Q: What does MACE-MPA-0 (machine-learned potential) give for Cs2TeN2 (space group #166)?
A: The minimum optical phonon frequency ω_min at the Γ point (imaginary modes negative) is 27.64 cm^-1.

Q: What does r2SCAN+D3(BJ) give for ordered In1.5Al0.5S3 (space group #8) (at p = 6 GPa) (remark: without LO-TO splitting)?
A: The ω_max(Γ) is 564 cm^-1.

Task: estimate the WC result for ordered Cd0.25Hg0.75Se (space group #121) (remark: doubtful: it includes the strain energy of another functional's geometry).
Answer: enthalpy of formation -0.30 eV per atom

Q: What does MS1 give for NbRh5 (space group #65) (+2.4% biaxial strain parallel to (001))?
A: The density of states N(E) averaged over approximately E_F ± 0.2 eV is 0.744 states/eV per atom.

Task: estimate the MACE-MPA-0 (machine-learned potential) result for Co3Ga2Ge (space group #65).
Answer: enthalpy of formation -0.23 eV per atom

Task: estimate the PBEsol result for AlIn2N3 (space group Imm2).
Answer: volume per atom 13.6 Å³ per atom

Q: What does SCAN0 give for NaScBi2O6 (space group #146) (+1.5% biaxial strain parallel to (0001))?
A: The calculated E_gap is 2.46 eV.

Task: estimate the MACE-MPA-0 (machine-learned potential) result for Ca4IrRhAg2N2 (space group I4/mmm).
Answer: v_t (polycrystal) 2.405 km s⁻¹ and Debye temperature from elastic constants 296.9 K

Task: estimate the PBEsol result for AgNO3 (space group #167).
Answer: calculated smallest direct gap 1.607 eV

Q: What does r2SCAN give for Ca3AgMg2 (space group #123)?
A: The room-temperature resistivity is 12.3 μΩ-cm.

Q: What does PBEsol give for In2Al4P3As3 (space group #156)?
A: The directionally averaged hole effective mass (harmonic mean) is 0.278 m₀, the VRH shear modulus G is 36.32 GPa, the Young's modulus (Voigt–Reuss–Hill average) is 93.34 GPa, the stiffness matrix element C11 is 125.2 GPa and the stiffness matrix element C12 is 51.51 GPa.

Q: What does HSE06 give for RuSF (space group P3m1) (remark: doubtful: it includes the strain energy of another functional's geometry)?
A: The enthalpy of formation is -0.92 eV per atom.

Task: estimate the r2SCAN result for CuGeP2 (space group #122) (remark: without LO-TO splitting).
Answer: ω_max(Γ) 363 cm^-1

Task: estimate the r2SCAN result for Ba2Li3Ge (space group #166) (remark: doubtful: it relaxed to a cell whose proportions differ from the given one's by over 8%).
Answer: density of states N(E) averaged over approximately E_F ± 0.2 eV 0.967 states/eV per atom, VRH shear modulus G 4.94 GPa, Young's modulus (Voigt–Reuss–Hill average) 13.55 GPa, stiffness matrix element C11 34.33 GPa, stiffness matrix element C12 14.34 GPa and stiffness matrix element C13 12.04 GPa

Task: estimate the HSE06 result for SrSnO3 (space group R-3c).
Answer: calculated E_gap 3.54 eV
In the lab, SrSnO3 (Pnma) shows an optical gap of 3.88 eV (298 K, direct allowed transition, undoped, UV-visible absorption).

Q: What does LDA give for Rh5Pt (space group #123) (remark: doubtful: it includes the strain energy of another functional's geometry)?
A: The enthalpy of formation is 0.01 eV per atom.

Task: estimate the r2SCAN result for Sn9Si (space group R3m).
Answer: enthalpy of formation 0.06 eV per atom

Q: What does PBEsol give for SrBiS2Cl (space group #12) (at the lattice parameters of CaBiS2Cl)?
A: The minimum optical phonon frequency ω_min at the Γ point (imaginary modes negative) is 27.06 cm^-1, the one-third of the trace of the high-frequency dielectric tensor is 6.210 and the n_∞ (orientational average) is 2.492.

Q: What does r2SCAN give for Ti2Mo2Rh (space group I4/mmm)?
A: The enthalpy of formation is -0.51 eV per atom.

Q: What does PET-OMAD-S (machine-learned potential) give for CsSiH3 (space group P21/m)?
A: The bulk modulus B is 10 GPa.

Task: estimate the MS-PBEl result for Hf3Rh2Cu (space group #123).
Answer: density of states N(E) averaged over approximately E_F ± 0.2 eV 0.715 states/eV per atom

Task: estimate the revTPSS result for RhAl (space group P4/mmm).
Answer: density of states N(E) averaged over approximately E_F ± 0.4 eV 0.345 states/eV per atom

Q: What does TM give for LaCuAs2 (space group #166) (remark: doubtful)?
A: The average electron speed at the Fermi level is 5.256 10⁵ m/s.

Task: estimate the PBEsol result for BaLaV2O5 (space group #123) (remark: doubtful).
Answer: volume per atom 12.5 Å³ per atom

Q: What does r2SCAN give for CaIrO3-type MgSiO3?
A: The volumetric mass density is 4.114 g/cc, the average distance from each atom to its closest neighbor is 1.843 Å, the lattice parameter along the a axis is 2.684 Å, the b lattice parameter is 9.080 Å, the length of lattice vector c is 6.650 Å and the average distance from the Si site to its 6 nearest neighbors is 1.800 Å.
Experimentally, MgSiO3 (phase not stated) has a density of 3.21 g/cm³ (293 K).

Task: estimate the rVV10 result for GeSc2STe3 (space group #160) (-1% biaxial strain parallel to (0001)).
Answer: calculated E_gap 0.00 eV

Task: estimate the PBEsol result for NaLi2YP2 (space group #164).
Answer: Debye temperature from elastic constants 498.7 K

Task: estimate the TM result for vacancy-ordered double perovskite Cs2HfBr6 (space group #225).
Answer: calculated E_gap 3.28 eV

Task: estimate the r2SCAN result for Na4OI2 (space group I4/mmm).
Answer: volume per atom 24.5 Å³ per atom
When it is measured, the volume is 24.67 Å³/atom (diffraction).

Q: What does SCAN+rVV10 give for Y4AgCd (space group #123) (at the lattice parameters of Y4AgIn)?
A: The density of states N(E) averaged over approximately E_F ± 0.2 eV is 1.579 states/eV per atom.

Q: What does evGW@r2SCAN give for ordered In0.5Al0.5P0.5As0.5 (space group #8)?
A: The calculated E_gap is 2.11 eV.

Task: estimate the LDA result for ordered Mg0.25Hg0.5Zn0.25S (space group #121).
Answer: enthalpy of formation -0.72 eV per atom